DFT results

Crystal  Symmetry  Method  Result  experimental value
NaSnAs  P63mc  r2SCAN  volume per atom 27.4 Å^3/atom  -
Fe2VSb3O12  I41md  r2SCAN+U  magnetic moment 0.00 μ_B/atom  -
TiCrGeC  P63mc  r2SCAN  density 6.06 g/cm3; energy relative to competing phases 29 meV per atom; cohesive energy per atom 5.38 eV per atom; DOS at the Fermi level 0.34 per eV per atom  -
Sr2CaBr6  R-3  r2SCAN+rVV10  heat of formation -2.34 eV per atom  -
Rb2CuBr6  C2/c  r2SCAN  maximum on-site magnetic moment 0.49 Bohr magnetons; μ0M 0.00 T; energy gain of the FM state over the most stable alternative spin configuration -2 meV per magnetic atom  -
NaLu2AuTe4  R3m  r2SCAN  volume per atom 30.4 Å^3/atom  -
TiNbO4  Cmmm  r2SCAN  density 5.08 g/cm3; energy relative to competing phases 20 meV per atom; cohesive energy per atom 6.79 eV per atom; DOS at the Fermi level 0.36 per eV per atom  -
BaCuF4  Cmc21  r2SCAN  volume per atom 14.4 Å^3/atom  volume = 14.46 Å³/atom (diffraction)
O1-NiO2  -  r2SCAN+U  volume per atom 10.3 Å^3/atom  -
KFe2Co2As4  P2/m  r2SCAN  volume per atom 22.8 Å^3/atom  -
Mo2BH  I4/mcm  r2SCAN  magnetic moment 0.00 μ_B/atom  -
SbCl2F3  Cm  r2SCAN+D4  volume per atom 21.3 Å^3/atom  SbCl2F3 (P21/c): volume = 22.25 Å³/atom (diffraction)
HfNiGe  P63mc  r2SCAN  bulk modulus B 157 GPa  -
CoPO4  Cc  r2SCAN+U  theoretical energy gap Eg of the lithium-filled host 4.10 eV  -
Li4Mo3O8  Cm  r2SCAN  volume per atom 9.6 Å^3/atom  -
Lu2NiSn6  Cmmm  r2SCAN  heat of formation -0.39 eV per atom  -
ZnTe  R3c  PBE  theoretical Eg 1.70 eV  ZnTe (phase not stated): band gap = 2.26 eV (300 K, direct; zincblende and wurtzite not distinguished)
K2PdF4  P4/mmm  r2SCAN  heat of formation -2.39 eV per atom  -
Mo2GaC MAX phase  P63/mmc  r2SCAN  bulk modulus B 204 GPa  -
Th2O3F2  Cmmm  r2SCAN  volume per atom 15.4 Å^3/atom  -
Pb3WO6  R3  HSE06  theoretical direct gap Eg^dir 3.14 eV  -
CsPbMoF6  F-43m  r2SCAN+U  theoretical Eg 4.08 eV  -
BHS  Cc  HSE06  theoretical Eg 4.39 eV  -
In2Se2S  I41/amd  r2SCAN+rVV10  heat of formation -0.69 eV per atom  -
NaTaN2  R-3m  r2SCAN  density 8.11 g/cm3  -
Ti2CBr2  P-3m1  r2SCAN+rVV10  volume per atom 17.1 Å^3/atom  -
LiMg2InTe4  I-42m  r2SCAN+rVV10  volume per atom 33.1 Å^3/atom  -
Zr4Cd2Pb  Cmmm  r2SCAN  volume per atom 22.2 Å^3/atom  -
RbLuMgF6  F-43m  r2SCAN+rVV10  volume per atom 15.6 Å^3/atom  -
SrLaVO4  I4mm  r2SCAN+U  density 5.98 g/cm3; energy relative to competing phases -16 meV per atom  -
Zn3SiSb2Te2  P-4m2  r2SCAN+rVV10  energy relative to competing phases 43 meV per atom  -
LiAgMnTe2  Fdd2  r2SCANh  density 5.12 g/cm3  -